Simulation summary

crystal	symmetry	case	observed	method	remark	result
Zn2Pt4HfMg	#123	-	-	DFT-PBEsol	without LO-TO splitting	top optical phonon 303 cm-1
A15 Ta3Au	Pm-3n	+1% uniaxial strain along [001]	unstrained Ta3Au (Pm-3n): volume 17.78 Å³/atom (diffraction)	EAM (force field)	-	volume 19.0 Å³/atom
Y3ZrCo6Al2	R3m	-	-	DFT-PBEsol	-	longitudinal speed of sound in a polycrystal 5.246 km/s; transverse speed of sound in a polycrystal 2.660 km/s; elastic Debye temperature 359.9 K
Ga3In4P3As4	#160	uniaxially strained by -3% along [0001]	-	PBE0	-	calculated smallest direct gap 1.431 eV; energy relative to the unstrained cell 8.910 meV/atom; uniaxial stress, positive in tension -3.804 GPa
Al2CuAgSe4	#121	-	-	HISS+SOC	-	calculated band gap 2.23 eV
dinickel boride	#140	ε_biax = +2% in the (001) plane	-	PET-MAD-S 1.6 (machine-learned potential)	-	lowest optical phonon at the zone centre (negative if imaginary) 129.0 cm⁻¹
AgPbO2	#123	-	-	hybrid DFT (HSE06)	without LO-TO splitting	top optical phonon 528 cm-1
In2AlGaSbAs3	Cm	-	-	DFT (LDA)	without LO-TO splitting	top optical phonon 335 cm-1
Bi2Ba3	#164	cell parameters taken from Sr3Bi2	-	DFT-PBEsol	-	lowest optical phonon at the zone centre (negative if imaginary) 51.36 cm⁻¹
SnCdPb2Te4	#160	uniaxially strained by -1% along [0001]	-	HISS	-	volume 32.3 Å³/atom
In4Al2AsBi5	P3m1	-	-	DFT-PBEsol	-	energy of formation 0.06 eV/atom
hafnium trisulfide	#11	shear strain of +3.6% between the [100] and [010] directions	-	MACE-MPA-0+D3(BJ) (machine-learned potential)	-	energy relative to the unstrained cell 2.762 meV/atom; shear stress 1.241 GPa
BaCo2F6	P-31m	+1.6% uniaxial strain along [11-20]	-	DFT-PBEsol	without LO-TO splitting	top optical phonon 443 cm-1
V2TaC3	#187	-	-	SevenNet-l3i5 (machine-learned potential)	-	lowest optical phonon at the zone centre (negative if imaginary) 68.36 cm⁻¹
BiInS3	P21/m	-0.8% biaxial strain in the (010) plane	-	DFT-PBEsol	-	lowest optical phonon at the zone centre (negative if imaginary) 39.43 cm⁻¹; mean electronic relative permittivity 10.36; long-wavelength refractive index (mean over directions) 3.218
magnesium telluride	#160	(0001) biaxial strain, ε∥ = +1%, ε⊥ = 0	unstrained MgTe (zincblende, F-43m): band gap 3.4 eV (direct, low temperature)	r²SCAN0	doubtful: the k-mesh, or the interpolation on it, may be too coarse	calculated smallest direct gap 4.120 eV